## Mg3Zn4S7 (magnesium zinc sulfide) [Cm], neutral vacant Zn site (Va(Zn)) (site 2 of 4), 42-atom simulation cell
DFT-LDA results
remark: doubtful: the moment doesn't fit the electron count, so bands are partly filled on this k-mesh
computed largest energy gap near the Fermi level: 2.419 eV
computed E_gap (HOMO-LUMO): 0.000 eV

## CdHg2Te3 (cadmium mercury telluride) [Pmm2], neutral Hg self-interstitial (Hg(i)), 24-atom simulation cell
r²SCAN-L results
computed largest energy gap near the Fermi level: 0.248 eV
computed E_gap (HOMO-LUMO): 0.248 eV

## Sr3Ca5LuAs6 (strontium calcium lutetium arsenide) [P31m], dopant pair: middle
HSE06 hybrid DFT results
computed largest energy gap near the Fermi level: 2.102 eV

## Hf2TiGeO8 [P2], neutral Ti interstitial, 36-atom cell
HSE06 hybrid DFT results
computed largest energy gap near the Fermi level: 2.235 eV
computed E_gap (HOMO-LUMO): 1.565 eV
total magnetic moment per cell: 2 Bohr magnetons
largest atomic spin magnetic moment: 0.715 Bohr magnetons

## ScSnF5 (scandium tin fluoride) [C2/c], neutral vacant F site (Va(F)) (next to 1 Sc and 1 Sn), 28-atom simulation cell
HSE06 hybrid DFT results
computed largest energy gap near the Fermi level: 2.572 eV
computed E_gap (HOMO-LUMO): 1.615 eV
total magnetic moment per cell: 1 Bohr magnetons
largest atomic spin magnetic moment: 0.130 Bohr magnetons

## KAg2SbSe4 [I-42m], neutral vacant Se site (Va(Se)), 32-atom simulation cell
CAM-B3LYP results
remark: doubtful
computed largest energy gap near the Fermi level: 3.571 eV

## Sr2Sb2O2S3 [C2/m], neutral vacant O site (Va(O)), 27-atom simulation cell
HSE06 hybrid DFT results
computed largest energy gap near the Fermi level: 1.479 eV
computed E_gap (HOMO-LUMO): 1.479 eV
observed: undoped Sr2Sb2O2S3 (P21/c): band gap 2.44 eV (powder, diffuse reflectance)

## InAl3As2Sb2 [Cmm2], neutral As vacancy, 32-atom cell
r2SCAN meta-GGA results
remark: doubtful: the moment doesn't fit the electron count, so bands are partly filled on this k-mesh
computed largest energy gap near the Fermi level: 0.218 eV
computed E_gap (HOMO-LUMO): 0.000 eV

## MgLa2O4 (magnesium lanthanum oxide) [Cmce]
HSE06 hybrid DFT results
computed largest energy gap near the Fermi level: 4.854 eV
computed E_gap (HOMO-LUMO): 4.854 eV

## ordered AgAlS0.5Te1.5 [C2]
r²SCAN+D3(BJ) results
computed largest energy gap near the Fermi level: 1.755 eV
computed E_gap (HOMO-LUMO): 1.755 eV

## ordered W0.75Mo0.25S0.5Te1.5 [Pmm2]
rev-vdW-DF2 results
computed largest energy gap near the Fermi level: 0.355 eV
computed E_gap (HOMO-LUMO): 0.355 eV

## Sc2CoSnO6 [R3]
HSE06 hybrid DFT results
computed largest energy gap near the Fermi level: 4.098 eV
computed E_gap (HOMO-LUMO): 4.098 eV
largest atomic spin magnetic moment: 2.691 Bohr magnetons

## MnBiS2Br [C2/m], neutral vacant Mn site (Va(Mn)) (next to 4 Br and 2 S), 30-atom simulation cell
HSE06 hybrid DFT results
remark: not the ground state
computed largest energy gap near the Fermi level: 1.212 eV
computed E_gap (HOMO-LUMO): 0.000 eV
total magnetic moment per cell: 23 Bohr magnetons
largest atomic spin magnetic moment: 4.474 Bohr magnetons

## MgGeP2 [P-4m2], neutral P antisite on the Ge site (P(Ge)), 32-atom simulation cell
r2SCAN meta-GGA results
computed largest energy gap near the Fermi level: 0.372 eV
computed E_gap (HOMO-LUMO): 0.000 eV
observed: undoped MgGeP2 (sphalerite, F-43m): band gap 2.0 eV

## CsHPtF6 [C2], Fe substitutional on Pt (Fe(Pt)), 1 in every 4 substituted
r2SCAN meta-GGA results
computed largest energy gap near the Fermi level: 1.190 eV
computed E_gap (HOMO-LUMO): 0.304 eV

## KAlC2O6 [R-3], N substituting for O, 4.17% N
HSE06 hybrid DFT results
computed largest energy gap near the Fermi level: 3.834 eV
computed E_gap (HOMO-LUMO): 3.834 eV
total magnetic moment per cell: 1 Bohr magnetons
largest atomic spin magnetic moment: 0.462 Bohr magnetons

## ordered Hg0.25Zn0.75S [Pm], Se substitutional on S (Se(S)) (site 3 of 4), 1 in every 16 substituted
HSE06 hybrid DFT results
computed largest energy gap near the Fermi level: 2.207 eV
computed E_gap (HOMO-LUMO): 2.207 eV

## ordered In0.25Ga0.25Al0.5P [Pmm2], neutral In antisite on the Ga site (In(Ga)), 64-atom simulation cell
MS1 results
computed largest energy gap near the Fermi level: 1.981 eV
computed E_gap (HOMO-LUMO): 1.981 eV

## GaAl2P2Sb [I-4m2], In substitutional on Al (In(Al)), 1 in every 10 substituted
HSE06 hybrid DFT results
computed largest energy gap near the Fermi level: 1.599 eV
computed E_gap (HOMO-LUMO): 1.599 eV

## Cu3NbS3Se [R3m], As substitutional on Se (As(Se)), 1 in every 4 substituted
HSE06 hybrid DFT results
computed largest energy gap near the Fermi level: 2.156 eV
computed E_gap (HOMO-LUMO): 0.000 eV

## ordered K0.2Na0.8I [Immm], Cs substitutional on K (Cs(K)), 1 in every 5 substituted
HSE06 hybrid DFT results
computed largest energy gap near the Fermi level: 4.526 eV
computed E_gap (HOMO-LUMO): 4.526 eV

## Zr2TiGeO8 [Imm2], neutral Li interstitial (Li(i)), 36-atom simulation cell
r²SCAN+rVV10 results
computed largest energy gap near the Fermi level: 2.835 eV
computed E_gap (HOMO-LUMO): 0.000 eV

## In2Ga5Sb7 (indium gallium antimonide) [Cm]
LC-ωPBE+SOC results
computed largest energy gap near the Fermi level: 4.444 eV
computed E_gap (HOMO-LUMO): 4.444 eV

## MgZn2O3 (magnesium zinc oxide) [Amm2], Al substitutional on Zn (Al(Zn)) (site 3 of 4), 1 in every 8 substituted
HSE06 hybrid DFT results
computed largest energy gap near the Fermi level: 2.540 eV
computed E_gap (HOMO-LUMO): 0.000 eV
observed: MgZn2O3 (alloy, P63mc): band gap 3.99 eV (film, optical transmission)

## SrAl2Te4 (strontium aluminum telluride) [Cccm]
BEEF-vdW results
computed largest energy gap near the Fermi level: 1.641 eV
computed E_gap (HOMO-LUMO): 1.641 eV

## Ba4OBr6 [P6_3mc], Sr substitutional on Ba (Sr(Ba)) (10-fold site), 1 in every 16 substituted
HSE06 hybrid DFT results
computed largest energy gap near the Fermi level: 5.620 eV
computed E_gap (HOMO-LUMO): 5.620 eV

## BaZnCO3F2 [P6_3/m]
DFT-LDA results
computed largest energy gap near the Fermi level: 5.069 eV
computed E_gap (HOMO-LUMO): 5.069 eV

## HgGa2S2Se2 [P1], neutral vacant S site (Va(S)) (site 2 of 2), 35-atom simulation cell
HSE06 hybrid DFT results
computed largest energy gap near the Fermi level: 2.279 eV
computed E_gap (HOMO-LUMO): 2.279 eV

## Rb2CN2 [C2/m]
DFT (PBEsol) results
computed largest energy gap near the Fermi level: 3.020 eV
computed E_gap (HOMO-LUMO): 3.020 eV

## Sr2AlBiO6 [P21/c], neutral Bi vacancy, 40-atom cell
HSE06 hybrid DFT results
remark: doubtful: two programs disagree under PBEsol
computed largest energy gap near the Fermi level: 0.842 eV
total magnetic moment per cell: 5 Bohr magnetons

## CdSnPSb [P1], Bi substituting for Sn, 1 in 10
HSE06 hybrid DFT results
remark: doubtful: the cell isn't fully relaxed
computed largest energy gap near the Fermi level: 0.374 eV
computed E_gap (HOMO-LUMO): 0.000 eV

## W2OF8 [C2/m], neutral vacant F site (Va(F)) (site 3 of 3), 33-atom simulation cell
HSE06 hybrid DFT results
computed largest energy gap near the Fermi level: 5.078 eV
computed E_gap (HOMO-LUMO): 0.000 eV